Computed values

rev-vdW-DF2 predicts that ordered Si<sub>2.5</sub>Sn<sub>0.5</sub>C<sub>2</sub> (R3m, No. 160) (under an applied pressure of 4.5 GPa) has a cell length a of 3.052 Å, a length of lattice vector c of 47.97 Å, a crystallographic density D<sub>x</sub> of 3.954 g/cm³, an average distance from each atom to its closest neighbor of 1.901 Å, a shortest Sn nearest-neighbour distance of 2.249 Å and a longest Sn bond length in the first coordination shell of 2.249 Å. PBE+D3(BJ) gives 1T-PtSe<sub>2</sub> (under an applied pressure of 2 GPa) a cell length a of 3.759 Å, a length of lattice vector c of 4.710 Å, a crystallographic density D<sub>x</sub> of 10.17 g/cm³, an average distance from each atom to its closest neighbor of 2.518 Å, a shortest Se nearest-neighbour distance of 2.518 Å and a longest Se bond length in the first coordination shell of 2.518 Å. Measurements on PtSe2 (1T, P-3m1) at ambient pressure find a = 3.728, c = 5.081 Å. Measurements on PtSe2 (P-3m1) at ambient pressure find a density of 9.53 g/cm³.